Cs7Au5O2 (Immm): theory against experiment

Volume: calculated: r2SCAN+rVV10 34.1 Å³/atom; GGA-PBE 38.19 Å³/atom; r²SCAN 35.86 Å³/atom | lab: 35.40 Å³/atom (diffraction)